rigid-ion Morse (force field) predicts that TiSiO4 [P2] has a VRH shear modulus G of 23.51 GPa, a polycrystalline Young's modulus (Hill) of 49.43 GPa, a Voigt-Reuss-Hill Poisson ratio ν$_{VRH}$ of 0.051, a longitudinal sound velocity v$_{l}$ (polycrystalline) of 4.465 km/s, a polycrystalline shear wave velocity of 3.071 km/s and a Debye temperature from elastic constants of 398.9 K.
HSE06@PBE gives a sheet of InSe a calculated lowest direct band-gap energy E$_{dir}$ of 2.168 eV.
DFT-PBE gives TiTaRu2 [Fm-3m] a lattice parameter along the a axis of 6.258 Å, a calculated density of 11.68 g/cm^3 and an average nearest-neighbor distance of 2.710 Å.
PBE+D3(BJ) gives NbS2 [R3m] (at 8 GPa) a calculated density of 5.245 g/cm^3, an average nearest-neighbor distance of 2.432 Å and a shortest Nb–X distance (X any atom) of 2.428 Å. Measurements on NbS2 (rhombohedral, R3m) at ambient pressure find a density of 4.4 g/cm³ (298 K).
HSE06@PBE gives AlB3N4 [Pm] (-2% uniaxial strain along [100]) a calculated band gap of 4.18 eV.
PBE+U gives orthorhombic TlV$_{2}$O$_{5}$ [#31] a formation energy of -2.18 eV per atom.
DFT-PBEsol predicts that rhombohedral LiSbS$_{2}$ [#166] has a calculated lowest direct band-gap energy E$_{dir}$ of 0.894 eV.
PET-OMat-S (machine-learned potential) predicts that tetragonal HfZr$_{2}$CN$_{2}$ [#139] has a B$_{0}$ of 236 GPa.
DFT (LDA) predicts that rhombohedral Bi$_{2}$Sb$_{2}$S$_{3}$Te$_{3}$ [#160] (+1% biaxial strain in the (001) plane) has a volume of 28.0 Å³ per atom.
WC predicts that cubic IrW [#221] has a density of electronic states g(E) within roughly 0.2 eV on either side of the Fermi level of 1.605 states/eV per atom and a mean magnitude of the group velocity on the Fermi surface of 4.452 10⁵ m/s.
DFT-PBE predicts that tetragonal SrLaGaO$_{4}$ (strontium lanthanum gallate) [#107] (-1% biaxial strain in the (100) plane) has a calculated lowest direct band-gap energy E$_{dir}$ of 3.621 eV.
DFT-PBE predicts that SmPtSi3 [I4mm] (-1% biaxial strain in the (001) plane) has a lattice parameter along the a axis of 4.262 Å, a c-axis length of 9.821 Å, a calculated density of 8.001 g/cm^3, an average nearest-neighbor distance of 2.554 Å, a minimum distance from Sm to its nearest neighbors of 3.137 Å and a first-shell Sm bond distance (max.) of 3.432 Å.
DFT-PBEsol gives trigonal CrTiSr$_{2}$Te$_{6}$ [#164] a formation energy of -0.77 eV per atom.
DFT-PBE predicts that trigonal Co$_{6}$TiGe$_{3}$Si$_{3}$ [#156] has a formation energy of -0.40 eV per atom.
DFT-PBE predicts that rhombohedral KO$_{3}$Br [#160] (+2.4% uniaxial strain along [1-100]) has a calculated lowest direct band-gap energy E$_{dir}$ of 3.892 eV.
PET-OMAD-S (machine-learned potential) predicts that trigonal Ga$_{5}$InAs$_{6}$ [#156] has a formation energy of -0.27 eV per atom.
MEAM (force field) predicts that orthorhombic Cu$_{3}$Ni [#47] (-1.2% biaxial strain in the (001) plane) has a volume of 11.4 Å³ per atom.
DFT-PBEsol predicts that Ti2ZrC3 [I4/mmm] (on the lattice of Ti2VC3) has an average nearest-neighbor distance of 2.050 Å and an average of the 6 shortest interatomic distances from the Zr site of 2.138 Å.
PET-OMat-S+D3(BJ) (machine-learned potential) predicts that orthorhombic AuAgCs$_{2}$I$_{3}$Cl$_{3}$ [#38] (Amm2 order with 33% unlike pairs) has a volume of 35.3 Å³ per atom.
DFT (LDA) predicts that a 2D slab of Nb$_{2}$S$_{3}$Se (remark: doubtful) has a work function Φ of 6.06 eV.
DFT (LDA) gives hexagonal Fe$_{3}$Zr$_{2}$Ge [#194] a net spin moment of 0.58 μ_B/atom.
PET-MAD-S 1.6 (machine-learned potential) gives orthorhombic PtHfSi [#62] a volume of 16.0 Å³ per atom. Experiment gives it a volume of 15.91 Å³/atom (diffraction).
LAK gives rhombohedral Zn$_{2}$SeTe [#160] a directionally averaged hole effective mass (harmonic mean) of 0.265 mₑ.
PBE+D3(BJ) gives trigonal AlB$_{3}$N$_{3}$P [#156] (at 0.5 GPa) a volumetric strain of -0.307 %.